GGA-PBEsol gives cristobalite-type BPO<sub>4</sub> a K<sub>0</sub> of 56 GPa. When it is measured, the bulk modulus is 56 GPa (powder, high-pressure X-ray diffraction).
GGA-PBEsol predicts that CoCuAl (P3m1) has a K<sub>0</sub> of 149 GPa.
MACE-MPA-0 (machine-learned potential) predicts that Be<sub>2</sub>YNbSi<sub>2</sub> (P-3m1, no. 164) has a K<sub>0</sub> of 125 GPa.
PET-OMAD-S (machine-learned potential) predicts that InB<sub>2</sub>N<sub>3</sub> (Cm, no. 8) has a K<sub>0</sub> of 157 GPa.
PET-OMAD-S (machine-learned potential) predicts that In<sub>3</sub>GaNAs<sub>3</sub> (Pmm2, no. 25) has a K<sub>0</sub> of 68 GPa.
MACE-MPA-0 (machine-learned potential) predicts that CuAlCr<sub>2</sub>Te<sub>6</sub> (R3, no. 146) has a K<sub>0</sub> of 37 GPa.
MEAM (force field) gives MnFeCoNi (P2/m, no. 10) a K<sub>0</sub> of 183 GPa.
MACE-MPA-0 (machine-learned potential) gives RuCoSi<sub>2</sub> (P4/mmm, no. 123) a K<sub>0</sub> of 264 GPa.
DFT-LDA predicts that Al<sub>2</sub>NP (R3m, no. 160) has a K<sub>0</sub> of 115 GPa.
r²SCAN predicts that LaIrGe (I4<sub>1</sub>md, no. 109) (fixed LaAlGe cell) has a K<sub>0</sub> of 96 GPa.
PET-OMat-S (machine-learned potential) gives SrCuSb (F-43m, no. 216) a K<sub>0</sub> of 46 GPa.
MACE-MPA-0 (machine-learned potential) gives Mo<sub>2</sub>RuCo (P4/mmm, no. 123) a K<sub>0</sub> of 253 GPa.